First-principles data

Q: What does HSE12s give for In4PSb3 (space group R3m)?
A: The average DOS within approximately ±0.2 eV of the Fermi level is 0.028 states/eV per atom.

As measured, unstrained SiO2 (P42/mnm) has an optical gap of 8.75 eV (single crystal, 290 K, optical absorption threshold).
Q: What does HSE06 give for orthorhombic tridymite (silica) (space group C2221) (uniaxial [001] strain of -2%)?
A: The calculated lowest direct band-gap energy E_dir is 7.456 eV.

Task: estimate the OFR2 result for ScCu4In (space group F-43m) (+1.6% uniaxial strain along [001]).
Answer: V/N 14.3 Å³/atom

Q: What does PBEsol give for Mg5ZnS2Te4 (space group P3m1) (+2.4% biaxial strain in the (0001) plane)?
A: The lowest Γ-point phonon frequency excluding acoustic modes (imaginary reported as negative) is 23.68 cm^-1.

Q: What does LDA give for LaZn2Al2 (space group P4/mmm) (on the lattice of SrZn2Al2)?
A: The calculated band gap is 0.00 eV.

Task: estimate the PBEsol result for BeCdSe2 (space group C2).
Answer: average electronic part of the relative permittivity 7.010 and n_∞ (orientational average) 2.648

Q: What does PBEsol give for GeTiW (space group P4/nmm) (remark: without LO-TO splitting)?
A: The highest Γ-point phonon frequency is 405 cm^-1.

Q: What does MACE-MPA-0 (machine-learned potential) give for Zn2La2CuAgP4 (space group Cm)?
A: The bulk elastic modulus is 79 GPa.

Task: estimate the revPBE0 result for H2Rb2SSe (space group Pm).
Answer: calculated band gap 4.83 eV

Q: What does PBEsol give for KLi2F3 (space group Immm) (+1.6% biaxial strain in the (010) plane, other dimensions held)?
A: The elastic strain energy is 1.983 meV/atom and the mean in-plane stress σ_∥ (positive = tensile) is 1.656 GPa.

Task: estimate the optB88-vdW result for InMgPt2 (space group I4/mmm) (under biaxial strain of -3% in the (001) plane).
Answer: average DOS within approximately ±0.2 eV of the Fermi level 0.219 states/eV per atom, mean Fermi velocity ⟨v_F⟩ 11.28 10⁵ m/s, elastic strain energy 18.20 meV/atom and mean in-plane stress σ_∥ (positive = tensile) -6.376 GPa

Q: What does rMS-RPBEl give for Ag2MgSe4Sn (space group I-42m) (under biaxial strain of -0.5% in the (100) plane)?
A: The V/N is 28.0 Å³/atom.

As measured, Cu2Sb (P4/nmm) has a formation enthalpy of -12.6 kJ/mol (298 K).
Q: What does MACE-MPA-0 (machine-learned potential) give for Cu2Sb (dicopper antimonide) (space group Fm-3m)?
A: The ΔE_f is 0.16 eV/atom.

Q: What does MACE-MPA-0 (machine-learned potential) give for Al4CoIr2 (space group R-3m) (remark: without LO-TO splitting)?
A: The highest Γ-point phonon frequency is 341 cm^-1.

Q: What does PBEsol give for Ge2MoSi4Ti2 (space group C222)?
A: The ΔE_f is -0.56 eV/atom.

Task: estimate the LDA result for MoPtRhW (space group Pmmm).
Answer: V/N 14.4 Å³/atom

Q: What does AM05 give for Ge6PdPtSr2 (space group Amm2) (remark: doubtful: it includes the strain energy of another functional's geometry)?
A: The ΔE_f is -0.63 eV/atom.

Task: estimate the r²SCAN+D3(BJ) result for P2S3 (diphosphorus trisulfide) (space group R-3m).
Answer: V/N 17.9 Å³/atom

Task: estimate the PBEsol result for Al4GaSb5 (space group I-4m2).
Answer: v_t (polycrystal) 2.559 km s⁻¹ and elastic Debye temperature θ_D 275.3 K

Experiment gives unstrained LuPO4 (I41/amd) a highest zone-centre phonon of 1069 cm⁻¹ (single crystal, polarized micro-Raman at room temperature).
Q: What does r2SCAN give for zircon-type lutetium phosphate (space group I41/amd) (uniaxial [001] strain of -3%) (remark: without LO-TO splitting)?
A: The highest Γ-point phonon frequency is 1085 cm^-1.

Q: What does PBEsol give for HgO6RuSr2 (space group C2/m)?
A: The ΔE_f is -1.64 eV/atom.

Task: estimate the r2SCAN result for Ba2N2H (space group C2/c) (+2% biaxial strain in the (001) plane, other dimensions held).
Answer: calculated band gap 0.00 eV

Q: What does PBEsol give for NaHF (space group C2/m)?
A: The ΔE_f is -1.76 eV/atom.

Q: What does PBEsol give for Pd2YZn (space group P4/mmm)?
A: The elastic stiffness constant C13 is 113.7 GPa, the elastic stiffness constant C33 is 156.0 GPa, the elastic stiffness constant C44 is 41.22 GPa, the intraband plasma frequency ω_p (isotropic average) is 5.229 eV, the Drude ħω_p (ab-plane component) is 5.318 eV and the free-carrier plasma energy in the c direction is 5.045 eV.